{"compound": "C3 Si1 Zr4", "space_group": "P63/mmc", "system": "compare: mixture", "method": "RPBE", "RPBE equilibrium volume [Å³/atom]": 14.91, "RPBE enthalpy of formation ΔH_f at 0 K [eV/atom]": -0.805}
{"compound": "Na3BP2", "space_group": "P21/c", "system": "compare: mixture", "experiment": "volume = 23.12 Å³/atom (diffraction)", "method": "RPBE", "RPBE equilibrium volume [Å³/atom]": 24.45, "RPBE enthalpy of formation ΔH_f at 0 K [eV/atom]": -0.371}
{"compound": "MgNb2O6", "space_group": "Pbcn", "system": "compare: mixture", "experiment": "volume = 11.31 Å³/atom (diffraction), formation enthalpy = -2576 kJ/mol (powder, DSC heat of reaction of MgO with Nb2O5)", "method": "RPBE", "RPBE equilibrium volume [Å³/atom]": 12.03, "RPBE enthalpy of formation ΔH_f at 0 K [eV/atom]": -2.571}
{"compound": "Ta6RhAu", "space_group": "Pm-3", "system": "compare: elements", "method": "RPBE", "RPBE equilibrium volume [Å³/atom]": 17.89, "RPBE enthalpy of formation ΔH_f at 0 K [eV/atom]": -0.184}